{"compound": "TmNiBeSi", "space_group": "Cmc21", "method": "PBE", "cell volume per atom [Å^3/atom]": 15}
{"compound": "RbKO", "space_group": "R3̄m, rhombohedral", "method": "vdW-DF3-opt2", "layer exfoliation energy [meV/Å²]": 6.7}
{"compound": "SbCl₂F₃", "space_group": "Cm, monoclinic", "method": "r2SCAN", "cell volume per atom [Å^3/atom]": 23, "experiment": "SbCl2F3 (P21/c): volume = 22.25 Å³/atom (diffraction)"}
{"compound": "LuYRh₄B₄", "space_group": "F222, orthorhombic", "method": "r2SCAN", "E_f [eV per atom]": -0.7}
{"compound": "BeH(BH4)", "space_group": "P21", "method": "PBE", "magnetic moment [μ_B/atom]": 0.0}
{"compound": "RbLaS₂", "space_group": "R3̄m, rhombohedral", "method": "HSE06", "calculated E_g (direct) [eV]": 3.78, "D_calc [g/cc]": 3.89, "ΔE vs. competing phases [meV atom⁻¹]": -154}
{"compound": "Sr₂LaOsO₆", "space_group": "P2₁, monoclinic", "method": "r2SCAN", "cell volume per atom [Å^3/atom]": 15}
{"compound": "beryllium carbonate", "space_group": "P3₁21, trigonal", "method": "DD-r²SCANH", "DD-r2SCANH minimum direct gap minus fundamental gap [eV]": 0.17}
{"compound": "Pr3Zn11", "space_group": "Immm", "method": "PBE", "remark": "4f moments left out", "magnetic moment [μ_B/atom]": 0.0}
{"compound": "HgPd(CN)2", "space_group": "Imm2", "method": "LDA", "magnetic moment [μ_B/atom]": 0.0}
{"compound": "β-NaFeO2-type magnesium silicon nitride", "method": "PBE", "cell volume per atom [Å^3/atom]": 11}
{"compound": "GdHg7", "space_group": "Fm-3m", "method": "r2SCAN", "D_calc [g/cc]": 12.83, "ΔE vs. competing phases [meV atom⁻¹]": 54, "crystal binding energy relative to isolated atoms [eV per atom]": 1.06, "density of states at the Fermi level [per eV per atom]": 0.52}
{"compound": "Ba₂LaAl₃", "space_group": "P6₃/mmc, hexagonal", "method": "PBE", "cell volume per atom [Å^3/atom]": 31}
{"compound": "AcCmO₃", "space_group": "P3m1, trigonal", "method": "r2SCAN", "cell volume per atom [Å^3/atom]": 17}
{"compound": "MgFeSi2O6", "space_group": "I4/m", "method": "r²SCAN+U", "cell volume per atom [Å^3/atom]": 12}
{"compound": "sodium perchlorate", "space_group": "P4̄3m, cubic", "method": "HSE06", "cell volume per atom [Å^3/atom]": 14, "experiment": "NaClO4 (Cmcm): volume = 13.58 Å³/atom (diffraction)"}